Calculated properties

According to PBEsol, orthorhombic ordered Si0.5Ge0.5 (Ama2, no. 40) (under uniaxial strain of +1% in the [010] direction) (remark: without LO-TO splitting) has a highest phonon wavenumber at q = 0 (without LO–TO splitting) of 466 1/cm. Experiment gives Si0.5Ge0.5 (diamond-type random alloy, Fd-3m) a highest zone-centre phonon of 490 cm⁻¹ (film, 300 K, Raman scattering).
According to HSE06@PBE, trigonal AlBN2 (P3m1, no. 156) (under 8 GPa pressure) has a calculated VBM–CBM gap of 5.49 eV.
According to PBE, AgNiPBr (R3m) (remark: doubtful: it includes the strain energy of another functional's geometry) has an E_form of -0.06 eV/atom.
According to HSE06@PBE, beta-lutetium pyrosilicate has a calculated VBM–CBM gap of 6.67 eV. Measurements on it find an optical gap of 7.15 eV (10 K, exciton peak in synchrotron VUV luminescence excitation).
According to PBEsol, orthorhombic TaNb5N6 (Imm2, no. 44) (under uniaxial strain of -1% in the [001] direction) has a mean atomic volume of 10.6 Å^3/atom.
At the PET-OMat-S+D3(BJ) (machine-learned potential) level, trigonal TiSn2SSe5 (P3m1, no. 156) (remark: without LO-TO splitting) shows a highest phonon wavenumber at q = 0 (without LO–TO splitting) of 321 1/cm.
At the PBE level, orthorhombic ordered PbS0.75Se0.25 (Cmmm, no. 65) shows a mean atomic volume of 27.8 Å^3/atom.
According to PBEsol, bismuth-IV (Cmce, no. 64) (biaxial ε_∥ = +1%, (100) plane) has a mean atomic volume of 31.1 Å^3/atom. Measurements on unstrained Bi (R-3m) find a volume of 35.38 Å³/atom (diffraction).